Computed values

## MgCaO2 [R-3m], on the lattice of MgCdO2
r²SCAN results
static dielectric constant: 11.8

## MgZnIn$_{4}$O$_{8}$ [R3m, no. 160]
PBEsol results
remark: doubtful
static dielectric constant: 11.3

## InGa$_{2}$P$_{3}$ [Cc, no. 9]
PBEsol results
remark: doubtful
static dielectric constant: 13.3

## LiScAlBiO$_{6}$ [R3, no. 146], uniaxial strain ∥ [1$\bar{1}$00]: +3%
r²SCAN results
static dielectric constant: 15.0

## K2CaCl4 [C2/m]
PBEsol results
static dielectric constant: 6.6

## AlSb [P42/mnm]
r²SCAN results
static dielectric constant: 11.0
measured: AlSb (F-43m): static permittivity = 12.04

## Rb$_{2}$YScSe$_{4}$ [P2/m, no. 10], ε = +2.4% along [001], all other strain components zero
PBEsol results
static dielectric constant: 15.0

## MgY$_{2}$GeO$_{6}$ [R$\bar{3}$, no. 148]
PBEsol results
static dielectric constant: 41.4

## CsScTe2 [P63/mmc]
LDA results
remark: doubtful
static dielectric constant: 16.4

## GaAlInB2N5 [Cm], -0.8% biaxial strain in the (001) plane
PBEsol results
static dielectric constant: 13.2

## Cs$_{2}$MoO$_{2}$S$_{2}$ [C2/c, no. 15], (001) plane strained biaxially by -3.6%, remaining dimensions unchanged
PBEsol results
static dielectric constant: 6.1

## gamma-Ca2SiO4 [Pnma]
r²SCAN results
static dielectric constant: 7.6

## In$_{2}$TiF$_{6}$ [C2/m, no. 12]
PBEsol results
static dielectric constant: 27.7

## ZnTlF$_{3}$ [Pm$\bar{3}$m, no. 221]
r²SCAN results
static dielectric constant: 19.1

## KRbAl$_{2}$Se$_{4}$ [Pm, no. 6], keeping the KRbAl$_{2}$S$_{4}$ lattice
PBEsol results
static dielectric constant: 7.7

## SrMg$_{4}$AsP$_{7}$ [P1, no. 1]
r²SCAN results
remark: doubtful
static dielectric constant: 22.7